First-principles data

chalcostibite CuSbS2, +2.4% (100) biaxial strain | DFT-HSE06 | computed smallest direct gap: 1.341 eV [experiment: unstrained CuSbS2 (Pnma): smallest direct gap 1.6 eV (300 K, optical absorption)]
zinc-blende InSb (F-43m) | DFT (LDA) | volume: 34.0 Å³/atom [experiment: volume 33.85 Å³/atom (diffraction)]
Cu3Au-type Pt3Pb | sX-LDA | computed band gap: 0.00 eV
calcium scandium gallium oxide (Ca4ScGa5O13) (I-4) | DFT-PBEsol (remark: doubtful: the cells may differ in a second way, such as a distortion that only some of them made, so their differences needn't come from the stated change) | volume: 15.3 Å³/atom
PbB2SO2F2 (Cm) | r2SCAN+rVV10 (remark: doubtful) | mean distance from S to its 2 nearest neighbours: 2.004 Å
indium aluminum nitride (InAl3N4) (Amm2), -2.4% uniaxial deformation along [100], cell otherwise fixed | B1WC | computed smallest direct gap: 3.093 eV
lithium copper sulfide (LiCuS) (P-6m2) | SG4 | computed band gap: 0.00 eV [experiment: LiCuS (phase not stated): optical gap 2.0 eV (assuming indirect transition, sputtered film, optical transmission and reflection)]
CdZn2Se2Te (P3m1) | PET-OMAD-S (machine-learned potential) | lowest optical phonon at the zone centre (negative if imaginary): 34.20 cm⁻¹
Li2SiO3 (Cc) | r2SCAN+D3(BJ)-ATM (remark: doubtful) | hole mass (harmonic mean over directions): 7.093 m_e
HfTiGe4 (Amm2), +1.2% biaxial strain in the (001) plane | DFT-r2SCAN | lattice constant a: 3.754 Å | lattice constant b: 3.769 Å | lattice constant c: 14.59 Å | density: 8.318 g/cm³ | mean distance to the nearest neighbour: 2.659 Å | shortest distance from Ti to its first shell of neighbours: 2.723 Å
HfSe2 (R-3m), at 1 GPa | r2SCAN+D3(BJ) | volume: 24.9 Å³/atom
yttrium tantalum carbide (YTaC2) (R-3m) | DFT-r2SCAN | resistivity times mean free path, ρλ (along c): 26.48 10⁻¹⁶ Ω m²
α-SrSiO3 (C2/c), +1.6% (100) biaxial strain | DFT-r2SCAN | computed smallest direct gap: 5.292 eV
In6PAs3Sb2 (P3m1) | DFT-r2SCAN (remark: metallic, and in good metals electrons carry most of the heat; the lattice part leaves out scattering by electrons, so may be too high) | lowest optical phonon at the zone centre (negative if imaginary): 25.59 cm⁻¹ | mean lattice thermal conductivity at 300 K: 11.43 W/(m K) | lattice thermal conductivity across the c axis at 300 K: 12.73 W/(m K) | mean lattice thermal conductivity at 300 K with a single isotope of each element: 11.47 W/(m K)
Si (C2/m) | DFT-PBEsol | volume: 20.8 Å³/atom [experiment: Si (Fd-3m): volume 20.02 Å³/atom (300 K, diffraction)]
Zn3WN4 (I-42m), -1% biaxial strain in the (100) plane | TASK | computed band gap: 2.85 eV [experiment: unstrained Zn3WN4 (Pmn21): band gap 4.0 eV (powder, diffuse reflectance)]
Ba3Sc2Cu2O5Se2 (I4/mmm) | DFT-r2SCAN | volume: 17.3 Å³/atom
Rb2TeSOF4 (Cm) | DFT-r2SCAN | static dielectric constant: 7.3
Sb2Sc2SeS3Te2 (Cm) | r2SCAN+D3(BJ) | hole mass (harmonic mean over directions): 0.536 m_e | highest zone-centre vibration of the computed cell: 293.1 cm⁻¹ | energy of mixing from SbScSe2Te and SbScS2Te in the Cm structure: 18.84 meV/atom
silver fluoride (AgF) (P63/mmc), +1.2% (0001) biaxial strain | DFT-HSE06 (remark: doubtful: it relaxed to a cell whose proportions differ from the given one's by over 8%) | lowest optical phonon at the zone centre (negative if imaginary): 59.23 cm⁻¹
SrPd2Ga3 intermetallic (P6/mmm) | DFT-PBEsol | resistivity at 300 K: 26.4 μΩ cm
potassium lanthanum sulfide (KLaS2) (R-3m) | DFT-HSE06 | lowest optical phonon at the zone centre (negative if imaginary): 91.02 cm⁻¹
HgZn3SeTe3 (Amm2) | r2SCAN+D4 | volume: 28.4 Å³/atom
In2Al3As3P2 (Imm2) | PET-OMat-S (machine-learned potential) (remark: without LO-TO splitting) | highest zone-center phonon: 405 cm-1